crystal & space group & case & method & remark & result & measured \\
\hline
MnFeNi & I4mm & +0.75% uniaxial strain along [001] & DFT-PBE & not the ground state & magnetic moment 1.26 μB per atom & - \\
Zr$_{2}$CN & P$\bar{3}$m1, no. 164 & - & DFT (r2SCAN) & - & density of states within about 0.4 eV of the Fermi level 0.220 states/eV per atom; energy relative to the P3m1 order 19.19 meV/atom & - \\
La3TaO7 & Cmmm & +0.5% biaxial strain in the (001) plane & HSE06@PBE & - & calculated smallest direct gap 5.502 eV & unstrained La3TaO7 (orthorhombic weberite, Cmcm): band gap 4.6 eV \\
SnSSe & Imma, no. 74 & - & HSE06@PBE & - & calculated band gap 1.03 eV & SnSSe (alloy, P-3m1): band gap 1.59 eV (nanostructure, diffuse reflectance) \\
IrMoNi$_{2}$Si$_{4}$ & Pm, no. 6 & - & PET-OMat-S (machine-learned potential) & - & volume 13.4 Å³ per atom & - \\
Ir$_{2}$Cu & P4/mmm, no. 123 & - & DFT (r2SCAN) & - & density of states within about 0.2 eV of the Fermi level 1.247 states/eV per atom & - \\
ZnSnAsSb & R3m, no. 160 & +1% axial strain in the [1$\bar{1}$00] direction & DFT-PBEsol & doubtful & density of states within about 0.2 eV of the Fermi level 0.054 states/eV per atom & - \\
monoclinic NaOH & P21/m & -3% uniaxial strain along [100], other dimensions held & PBE+D3(BJ) & - & mean electronic relative permittivity 2.348; long-wavelength refractive index (mean over directions) 1.532 & unstrained NaOH (orthorhombic, Cmcm): refractive index 1.47 (at 589 nm, middle principal value) \\
Hf$_{2}$TiVO$_{8}$ & Cm, no. 8 & -2% (100) biaxial strain & DFT-PBEsol & - & calculated band gap 0.00 eV & - \\
BaIn2 & P4/nmm & -3% uniaxial strain along [110] & DFT (r2SCAN) & without LO-TO splitting & highest zone-center phonon 133 cm⁻¹ & - \\
Ba2TiTaO6 & P4/mmm & - & DFT-PBE & - & density of states within about 0.2 eV of the Fermi level 0.248 states/eV per atom; spin polarisation near the Fermi level 7.59 % & - \\
Ga$_{2}$AlSbAs$_{2}$ & P3m1, no. 156 & -3% axial strain in the [11$\bar{2}$0] direction & DFT-PBEsol & - & volume 24.6 Å³ per atom & - \\